Calculated properties

Sn₂Ge₂SeTe₃ (space group Pm), +0.8% uniaxial deformation along [010]; rev-vdW-DF2; cell volume per atom 29 Å^3/atom
ordered W₀.₆Mo₀.₄ (space group Fmmm); SevenNet-l3i5 (machine-learned potential); cell volume per atom 16 Å^3/atom
Fr₂HfH₆ (space group P-3m1); SG4; cell volume per atom 19 Å^3/atom
LiCN (space group Cc), 0.5 GPa; PET-OMAD-S (machine-learned potential); cell volume per atom 14 Å^3/atom [expt.: LiCN (Pnma) at ambient pressure: volume = 17.69 Å³/atom (diffraction)]
BaSi2 (space group P4332); DFT (LDA); cell volume per atom 24 Å^3/atom [expt.: BaSi2 (P-3m1): volume = 25.20 Å³/atom (diffraction)]
RhC₆N₆H₃ (space group P-31m), (0001) plane strained biaxially by -1.2%; PET-OMat-S (machine-learned potential); cell volume per atom 14 Å^3/atom
W₂MoSiC₄ (space group P3m1), ordered P3m1 structure with 20% unlike-atom pairs; DFT-PBEsol; cell volume per atom 12 Å^3/atom
Cu₃Sn (space group P6₃/mmc); PET-MAD-S 1.6 (machine-learned potential); cell volume per atom 14 Å^3/atom [expt.: Cu3Sn (Cmcm): volume = 14.28 Å³/atom (293 K, diffraction)]
Ga₆AlAsSb₆ (space group R3m), (0001) plane strained biaxially by +1%; DFT-PBEsol; cell volume per atom 28 Å^3/atom
Mg4Bi2N (space group I4/mmm); PET-OMat-S (machine-learned potential); cell volume per atom 21 Å^3/atom
Zr₂TiMg₃ (space group P4/mmm); SevenNet-l3i5 (machine-learned potential) (remark: doubtful: it relaxed to a cell whose proportions differ from the given one's by over 8%); cell volume per atom 21 Å^3/atom
MgSnC₂N₄ (space group R-3m); WC; cell volume per atom 13 Å^3/atom